In experiments on Mo3Ga (Pm-3n), the volume is 15.06 Å³/atom (30 K, diffraction).
Task: estimate the GGA-PBE result for A15 Mo$_3$Ga.
Answer: volume per atom 15.3 Å³ per atom

In the lab, KNbO3 (R3m) shows a highest zone-centre phonon of 600 cm⁻¹ (A1(TO) frequency).
Task: estimate the GGA-PBEsol result for rhombohedral KNbO$_3$ [R3m, rhombohedral] (remark: without LO-TO splitting).
Answer: ω$_{max}$(Γ) 568 1/cm

Q: What does GGA-PBEsol give for Cd5HgS5Se [P3m1]?
A: The average electron effective mass is 0.07 m0.

Q: What does DFT-LDA give for TiSn$_2$S$_5$Se [P3m1, trigonal] (+2.25% [0001] uniaxial strain)?
A: The E$_{strain}$ is 1.014 meV/atom and the σ$_{uniaxial}$ (tensile > 0) is 0.651 GPa.

Experimentally, unstrained TiO2 (anatase, I41/amd) has a smallest direct gap of 3.5 eV.
Q: What does PBEsol+U give for TiO$_2$ [Pca2$_1$, orthorhombic] (at the lattice parameters of ZrO$_2$)?
A: The calculated minimum vertical band gap is 2.494 eV.

Q: What does r2SCAN meta-GGA give for a nanosheet of SnSeTe (strained +3.6% along both in-plane axes) (remark: doubtful)?
A: The E$_{strain}$ is 23.41 meV/atom.

Task: estimate the GGA-PBEsol result for BaSrZr2O6 [Amm2].
Answer: density 5.870 g/cm3 and mean NN distance 2.199 Å

Task: estimate the GGA-PBE result for CuBiOTe [P4/nmm] (+1% biaxial strain in the (001) plane).
Answer: perpendicular strain ε$_⊥$ along the (001) normal -1.085 %